Simulation summary

* tetragonal Tl4PbTe3 (space group I4/mcm, no. 140): DFT-HSE06 E_form -0.38 eV/atom
* tetragonal ZnTa2O6 (space group P42/mnm, no. 136): r2SCAN0 E_form -2.84 eV/atom
* ThCr2Si2-type BaPd2As2 (space group I4/mmm, no. 139): vdW-DF-cx E_form -0.79 eV/atom
* Sn2P2Se6 (space group P21/c): PBE0 E_form -0.28 eV/atom
* o-LiBH4: DFT-PBEsol E_form -0.34 eV/atom; vs observed: formation enthalpy -190.8 kJ/mol (298 K)
* cubic InAs (space group F-43m, no. 216): vdW-DF-cx E_form -0.18 eV/atom; vs observed: formation enthalpy -0.299 eV/atom (zincblende, 300 K)
* CoCO3 (space group R-3c): optB88-vdW E_form -1.26 eV/atom; vs observed: formation enthalpy -725.1 kJ/mol (298 K)
* YSAG (Y3Sc2Al3O12): SCAN E_form -3.75 eV/atom
* hercynite (FeAl2O4): r2SCAN+U E_form -2.86 eV/atom; vs observed: formation enthalpy -1966 kJ/mol
* tetragonal KAg2PS4 (space group I-42m, no. 121): r2SCAN+D3 E_form -0.60 eV/atom
* orthorhombic CuGeO3 (space group Pmma): RPBE (remark: it relaxed far from the starting structure) E_form -1.07 eV/atom
* NaCl-type ThN: rev-vdW-DF2 E_form -1.73 eV/atom; vs observed: formation enthalpy -93.5 kcal/mol (single crystal, 298 K)
* CeCu2Si2 (space group I4/mmm): RPBE E_form -0.57 eV/atom
* hexagonal Zr5Sn3 (space group P63/mcm, no. 193): r2SCAN+D4 E_form -0.65 eV/atom; vs observed: formation enthalpy -569.6 kJ/mol (direct synthesis calorimetry)
* reedmergnerite (NaSi3BO8): revPBE E_form -2.49 eV/atom
* orthorhombic InI (space group Cmcm, no. 63): optB86b-vdW E_form -0.49 eV/atom; vs observed: formation enthalpy -116 kJ/mol (298 K)